DFT results

HISS gives a (010) slab of Ag2HgGeS3Te [Cm] (8.0-Å-thick slab) a computed band gap E_g of 2.58 eV.
DFT-PBEsol gives ScHf2Co4Si4 [C2/m] a mean density of states in a window of roughly ±0.4 eV centred on E_F of 0.635 states/eV per atom.
DFT-HSE06 predicts that intermetallic Zr6RhBi2 [P-62m] has a mean density of states in a window of roughly ±0.4 eV centred on E_F of 0.560 states/eV per atom.
DFT-HSE06 predicts that a (010)-oriented film of MgOsO4 (magnesium osmium oxide) (film thickness ca. 13 Å, Miller indices {110} in the underlying tetragonal lattice, S substitution at the outermost O positions) (remark: doubtful) has a work function of 5.75 eV.
DFT-PBEsol gives a (11-20) slab of AuCoS2 (gold cobalt sulfide) [R-3m] (10.0-Å-thick slab) a surface formation energy of 0.86 J/m^2.
As measured, undoped TeO2 (P41212) has a band gap of 3.58 eV (powder, 295 K, diffuse reflectance). PBEsol+D3(BJ) predicts that Li substituting for Te in alpha-TeO2 [P41212] (6.25% Li) has a computed widest gap in the density of states around E_F of 1.397 eV and a computed E_LUMO − E_HOMO of 0.170 eV.
DFT-PBEsol gives Bi3InSe6 (bismuth indium selenide) [P21/m] a volume of 29.9 Å3/atom.
MACE-MPA-0 (machine-learned potential) gives a (110) slab of intermetallic Ti2MoAu [P4/mmm] (4.5-Å-thick slab) a surface formation energy of 1.75 J/m^2.
PET-MAD-S 1.6+D3(BJ) (machine-learned potential) predicts that an atomically thin sheet of InSbSe3 [Cmc21] (layer count 1) has a cleavage energy of 0.32 J/m^2.
r2SCAN+SOC predicts that a neutral Li interstitial defect (Li_{i}) in Ag2TcI6 (silver technetium iodide) [R-3] (36 atoms per supercell, pure elements as reference) (remark: doubtful: it includes the strain energy of another functional's geometry) has a defect formation energy of -1.98 eV.
PET-MAD-S 1.6 (machine-learned potential) predicts that a neutral N vacancy (site 2 of 3) in WMo4N5 [P-6m2] (40-atom cell, from the pure elements) has a defect formation energy of 1.01 eV.
rev-vdW-DF2 predicts that In on the Ta site (InTa) in intermetallic Ta3Sn [Pm-3n] (1 of 24 replaced) has a mean density of states in a window of roughly ±0.4 eV centred on E_F of 0.800 states/eV per atom.
r2SCAN+D3(BJ) predicts that a sheet of TaWMoSe6 [Cm] (2 layers) has a computed band gap E_g of 0.00 eV.
DFT-PBEsol predicts that a neutral Co-site vacancy (VCo) (next to 8 Co, 2 Pt and 2 Rh) in intermetallic RhCo6Pt [P4/mmm] (32-site supercell) has a mean density of states in a window of roughly ±0.4 eV centred on E_F of 1.286 states/eV per atom, a spin polarisation of the electronic states near the Fermi level of -45.68 %, a total spin moment m_s of the cell of 43.86 μB and a maximum local spin moment of 1.819 μB.
DFT-HSE06 predicts that the (110) surface of Zr4PdAg [P4/mmm] (9.3 Å film) has a computed band gap E_g of 0.00 eV.
r2SCAN+rVV10 predicts that a (110) slab of Co2Ge3O8 [C2/m] (14.7-Å-thick slab) has a magnetization M of 0.46 μ_B/atom.
Measurements on LiLuS2 (R-3m) find a = 3.813, c = 18.41 Å (α-NaFeO2 type, X-ray diffraction). DFT-r2SCAN predicts that LiLuS2 [R-3m] has a cell length a of 3.818 Å and a unit cell dimension c of 18.44 Å.
DFT-HSE06 gives a neutral Mg antisite on the In site (MgIn) (6-fold site) in MgCdIn4O8 (magnesium cadmium indium oxide) [R3m] (28-site supercell) a computed widest gap in the density of states around E_F of 1.421 eV, a computed E_LUMO − E_HOMO of 0.417 eV, a total spin moment m_s of the cell of 1 μB and a maximum local spin moment of 0.340 μB.
DFT-PBEsol predicts that a (001) slab of intermetallic TiV [P4/nmm] (19.3-Å-thick slab) has a surface formation energy of 1.61 J/m^2.
PET-OMAD-S (machine-learned potential) gives Bi on the Cd site (BiCd) (next to 1 S, 1 Se and 2 Te) in Cd4SSe2Te [Pma2] (1 of 16 replaced) a substitution energy E_sub of 1.20 eV.
PET-OMat-S (machine-learned potential) predicts that a (010) slab of intermetallic Pd5Ag [Cmmm] (17.6-Å-thick slab) has a surface formation energy of 1.49 J/m^2.
Experimentally, Cu2HgGeS4 (high-temperature orthorhombic, Pmn21) has a band gap of 1.6 eV. DFT-HSE06 predicts that stannite Cu2HgGeS4 [I-42m] has a computed E_g (direct) of 1.095 eV.
r2SCAN+D3(BJ) gives Sn2TaSe6 (tin tantalum selenide) [R-3] a formation energy from the elements of -0.57 eV/atom.
DFT-r2SCAN gives Ti12Fe3Co [C2/m] a mean density of states in a window of roughly ±0.4 eV centred on E_F of 0.989 states/eV per atom and a ΔH_mix relative to Ti3Fe (Immm) and Ti3Co (Immm) of 2.540 meV/atom.
DFT-HSE06 gives intermetallic VCr5 [Cmmm] (remark: doubtful: it includes the strain energy of another functional's geometry) a formation energy from the elements of 0.80 eV/atom.
DFT-r2SCAN gives a neutral S-site vacancy (VS) (site 1 of 8) in a sheet of PtSnNb2S8 (platinum tin niobium sulfide) (36-site supercell) a mean density of states in a window of roughly ±0.4 eV centred on E_F of 0.307 states/eV per atom.
vdW-DF-C09 predicts that a neutral Ge-site vacancy (VGe) (site 1 of 3) in La2Ir3ZnGe4 (lanthanum iridium zinc germanide) [C222] (30 atoms per supercell, pure elements as reference) (remark: doubtful: it includes the strain energy of another functional's geometry) has a defect formation energy of 1.66 eV.
DFT-r2SCAN predicts that Hg substituting for Ga in AuGaTe2 [I-42d] (1 in 8) has a cell length a of 6.245 Å, a unit cell dimension c of 12.45 Å, an average distance from the dopant site to its 4 nearest neighbors of 2.807 Å and a volume change per atom of 0.903 %.
mTASK gives Pb on the As site (PbAs) (site 2 of 2) in Cs2As3 (cesium arsenide) [Fmmm] (1 of 18 replaced) a total spin moment m_s of the cell of 1.002 μB and a maximum local spin moment of 0.204 μB.
r2SCAN+rVV10 gives CrPO5 [P4/n] a maximum local spin moment of 0.880 μB.
vdW-DF2 gives a (100)-oriented film of SrZnAsF (thickness ~8 Å, P replacing the outermost As atoms) an electron affinity of 3.07 eV.
MS-B86bl predicts that Y8SbAs3Te4 [R-3m] has a mean density of states in a window of roughly ±0.4 eV centred on E_F of 0.360 states/eV per atom.